First-principles data

Calculations on the tantalum niobium titanium silicide Ta2NbTiSi4 [Pmm2] with GGA-PBEsol yield a density of states within about 0.2 eV of the Fermi level of 0.439 states/eV per atom. Calculations on the tantalum silicide TaSi2 [P6/mmm] with LDA (remark: doubtful: it includes the strain energy of another functional's geometry) yield an energy relative to the P6422 structure of 505.8 meV/atom. With r²SCAN, we obtain for the strontium titanium niobium oxide Sr2TiNbO6 [P4/mmm] (+0.8% biaxial strain in the (100) plane) a volume of 12.7 Å³ per atom. Calculations on PbCdSe2 [P-6m2] with LDA (remark: doubtful: it includes the strain energy of another functional's geometry) yield an energy of formation of -0.23 eV per atom. Calculations on TaWSe2Te2 [P-6m2] (+1.6% uniaxial strain along [1-100]) with optB86b-vdW yield a volume of 23.8 Å³ per atom. With MACE-MPA-0 (machine-learned potential), we obtain for the barium strontium zirconium oxide BaSrZr2O6 [Cmmm] a volume of 15.0 Å³ per atom. With GGA-PBEsol, we obtain for the lithium bismuth chromium oxide LiBiCr4O8 [I-4m2] (+3.6% uniaxial strain along [100]) a net moment of 0.00 μB per atom. Calculations on anti-CdCl2-type Cs2O (-1.5% biaxial strain in the (0001) plane) with GGA-PBEsol yield a lattice constant a of 4.063 Å, a lattice constant c of 20.99 Å, a density of 4.678 g/cm³, a mean distance to the nearest neighbour of 2.804 Å, a shortest distance from Cs to its first shell of neighbours of 2.804 Å and a longest distance from Cs to its first shell of neighbours of 2.804 Å. Measurements on unstrained Cs2O (C19 (CdCl2 type), R-3m) find a = 4.28 Å. Measurements on unstrained Cs2O (anti-CdCl2 type, R-3m) find a density of 4.6 g/cm³ (powder, directly observed, not X-ray density). Calculations on the barium calcium titanium oxide BaCa2Ti3O9 [Cmmm] (on the lattice of BaSr2Ti3O9) with r²SCAN (remark: doubtful) yield a hole mass (harmonic mean over directions) of 1.201 m_e. With rev-vdW-DF2, we obtain for SbAlO3 [P4mm] (at 1 GPa) a hole mass (harmonic mean over directions) of 0.441 m_e. Calculations on the tantalum niobium germanide Ta2NbGe6 [C222] with GGA-PBEsol yield a longest distance from Ta to its first shell of neighbours of 2.874 Å. With SevenNet-l3i5 (machine-learned potential), we obtain for GeSi3 [Fmm2] (-1% uniaxial strain along [001]) a volume of 22.2 Å³ per atom. With PET-OMat-S (machine-learned potential), we obtain for the potassium fluoride KF [Fm-3m] a volume of 19.9 Å³ per atom. Experimentally, it has a volume of 19.11 Å³/atom (diffraction). With r²SCAN, we obtain for CuNi2O3 [C2/m] a theoretical band gap of 0.00 eV. Calculations on the iron aluminum fluoride FeAl2F9 [P-3m1] with RPBE+U yield a largest spin moment on one atom of 4.480 μB. Calculations on intermetallic AgFeNiAl [F-43m] with GGA-PBE yield an energy of formation of 0.00 eV per atom. Calculations on the iron cobalt silicide FeCoSi4 [R-3m] (+2.4% biaxial strain in the (0001) plane, other dimensions held) with GGA-PBE yield a density of states within about 0.2 eV of the Fermi level of 0.634 states/eV per atom and a mean in-plane stress, positive in tension of 8.627 GPa. Calculations on B3 ZnO with LDA yield a density of 5.948 g/cm³, a mean distance to the nearest neighbour of 1.947 Å, a lattice constant a of 4.496 Å and a shortest distance from Zn to another atom of 1.947 Å. Experiment gives ZnO (F-43m) a = 4.463 Å (zinc blende). Experiment gives ZnO (zincite, P63mc) a density of 5.6 g/cm³ (synthetic). With GGA-PBEsol, we obtain for the tungsten chromium oxide W3CrO12 [P4/mmm] a theoretical band gap of 0.00 eV. Calculations on zinc-blende AlP (-2.4% biaxial strain in the (110) plane) with HSE yield a theoretical smallest direct gap of 4.024 eV. When unstrained AlP (zincblende, F-43m) is measured, the smallest direct gap is 3.63 eV (4 K, optical). Calculations on SbCl3 [R-3] (at 1 GPa) with r2SCAN+D3(BJ) (remark: doubtful) yield a mean electron mass of 1.55 electron masses. With EAM (force field), we obtain for intermetallic Ti3Fe5 [Im-3m] (-3% biaxial strain in the (001) plane) a volume of 13.1 Å³ per atom. Calculations on In2SbAs [P-4m2] (+3% biaxial strain in the (001) plane) with GGA-PBE yield a volume of 33.9 Å³ per atom. With SevenNet-l3i5+D3(BJ) (machine-learned potential), we obtain for GaIn5Se5S [P3m1] an elastic constant C44 of 7.08 GPa. With GGA-PBEsol, we obtain for MgHgSe2 [P3m1] (-2.25% uniaxial strain along [1-100]) a lattice constant a of 4.232 Å, a lattice constant c of 6.951 Å, a density of 5.798 g/cm³, a mean distance to the nearest neighbour of 2.592 Å, a shortest distance from Se to its first shell of neighbours of 2.570 Å and a longest distance from Se to its first shell of neighbours of 2.654 Å. With WC, we obtain for intermetallic CaBi2 [Cmcm] a density of states within about 0.2 eV of the Fermi level of 0.396 states/eV per atom. With GGA-PBE, we obtain for Na2KSbI6 [P4/m] (remark: doubtful: the gap is so narrow that the bands may be inverted) a hole mass (harmonic mean over directions) of 0.849 m_e. With r²SCAN, we obtain for ordered W0.5Mo0.5Pt [Pm] a theoretical band gap of 0.00 eV. Calculations on a two-dimensional crystal of Bi2SeTe2 (+2% uniaxial strain in its plane, at right angles to a shortest lattice vector, other dimensions held) with HSE06@PBE yield a theoretical band gap of 1.39 eV. Calculations on intermetallic W2Ta3 [Fmmm] (on the lattice of W2Mo3) with GGA-PBEsol yield a density of states within about 0.2 eV of the Fermi level of 0.711 states/eV per atom. With PBE+U, we obtain for the manganese cobalt oxide Mn2Co3O8 [Cmce] a lattice constant a of 5.701 Å, a lattice constant b of 11.33 Å and a lattice constant c of 8.333 Å. With GGA-PBEsol, we obtain for CrFeCoZn [F-43m] a lattice constant a of 5.771 Å, a density of 8.022 g/cm³ and a mean distance to the nearest neighbour of 2.499 Å.